formula; space group; case; theory; cell volume per atom [Å^3/atom]; measured
CdCl2-type NiCl2; R-3m; at 1.5 GPa; PET-OMat-S+D3(BJ) (machine-learned potential); 18.5; NiCl2 (R-3m) at ambient pressure: volume 20.31 Å³/atom (diffraction)
SrInSi2; P4/mmm; under an applied pressure of 0.5 GPa; PBE+SOC; 23.0; -